{"formula": "rhombohedral AlIn5YN7", "sg": "R3m, No. 160", "case": "+1% biaxial strain parallel to (0001)", "xc": "PET-OMAD-S (machine-learned potential)", "average volume per atom [Å3/atom]": 12.4}
{"formula": "rhombohedral Mg2Co3Ti2", "sg": "R3m, No. 160", "xc": "EAM (force field)", "remark": "doubtful: it relaxed to a cell whose proportions differ from the given one's by over 8%", "average volume per atom [Å3/atom]": 16.0}
{"formula": "trigonal mercury(II) telluride", "sg": "P-3m1, No. 164", "measured": "HgTe (F-43m): volume = 33.70 Å³/atom (diffraction)", "xc": "rev-vdW-DF2", "average volume per atom [Å3/atom]": 34.3}
{"formula": "CaTaO2", "sg": "C2/m", "xc": "GGA-PBEsol", "remark": "doubtful: it relaxed to a cell whose proportions differ from the given one's by over 8%", "average volume per atom [Å3/atom]": 11.5}
{"formula": "monoclinic ordered Cd0.2Hg0.8Se0.4Te0.6", "sg": "C2/m, No. 12", "case": "at 6 GPa", "xc": "PET-MAD-S 1.6 (machine-learned potential)", "average volume per atom [Å3/atom]": 24.3}
{"formula": "cubic Ru2Si", "sg": "Fm-3m, No. 225", "xc": "r²SCAN", "average volume per atom [Å3/atom]": 14.6}
{"formula": "monoclinic plutonium", "sg": "P21/m, No. 11", "measured": "Pu (Fm-3m): volume = 24.89 Å³/atom (diffraction)", "xc": "OFR2", "remark": "doubtful", "average volume per atom [Å3/atom]": 17.2}
{"formula": "cubic CuInSb", "sg": "F-43m, No. 216", "xc": "r²SCAN", "average volume per atom [Å3/atom]": 22.2}
{"formula": "monoclinic ordered Zr0.25Ti0.75Si0.75Ge0.25", "sg": "Pm, No. 6", "xc": "GGA-PBEsol", "average volume per atom [Å3/atom]": 15.5}
{"formula": "orthorhombic PdHf", "sg": "Pmma, No. 51", "xc": "r²SCAN", "average volume per atom [Å3/atom]": 18.0}
{"formula": "Sc6Sn2C", "sg": "P-3m1", "xc": "BEEF-vdW", "average volume per atom [Å3/atom]": 20.8}
{"formula": "CdHg3S4", "sg": "P-43m", "xc": "MACE-MPA-0+D3(BJ) (machine-learned potential)", "average volume per atom [Å3/atom]": 25.9}